DFT results

[optB88-vdW] Ni2Zn2SbAs (P4mm), -1.5% strain along [001], no Poisson relaxation: electronic DOS in a window of about ±0.2 eV centered on the Fermi energy = 0.433 states/eV per atom
[PBEsol] B2 NbRu (Pm-3m): mean atomic volume = 15.5 A^3/atom [experiment: volume 16.14 Å³/atom (diffraction)]
[PBEsol] Fe2Co2PtNi (P4mm), under biaxial strain of +3.6% in the (001) plane: theoretical band gap = 0.00 eV
[PBE] In2B3N3P2 (Cm): mean atomic volume = 11.9 A^3/atom
[PBEsol] Ge2CO6 (C2), on the lattice of Si2CO6: θD from the mean sound velocity = 430.6 K
[revPBE] tetragonal lanthanum oxide chloride (P4/nmm): theoretical lowest direct band-gap energy E_dir = 4.032 eV
[MACE-MPA-0 (machine-learned potential)] IrCu (Cmmm): formation energy per atom = 0.19 eV per atom
[PBEsol] orthorhombic perovskite sodium trifluorozincate, under biaxial strain of -3% in the (001) plane (remark: doubtful): hole effective mass (harmonic mean over directions) = 1.696 m0
[rSCAN] titanium disulphide, freestanding sheet, constrained to the TiSe2 lattice: theoretical band gap = 0.71 eV
[PBE] LaLuAl2O6 (I-42m), external pressure of 12 GPa: mean atomic volume = 10.0 A^3/atom
[HSE06@PBE] MgSnO2 (P4mm), external pressure of 4 GPa: theoretical lowest direct band-gap energy E_dir = 2.469 eV
[LDA] In3Al2P2As3 (R3m): theoretical band gap = 0.67 eV
[rSCAN] TiNbO4 (I-4m2), under biaxial strain of -1.2% in the (001) plane: theoretical band gap = 0.00 eV
[LDA] AuGaSeTe (I212121): formation energy per atom = -0.23 eV per atom
[LDA] Si2GeO6 (C2): theoretical lowest direct band-gap energy E_dir = 4.783 eV
[optB86b-vdW] Zn2HfSiO6 (R3): theoretical lowest direct band-gap energy E_dir = 3.283 eV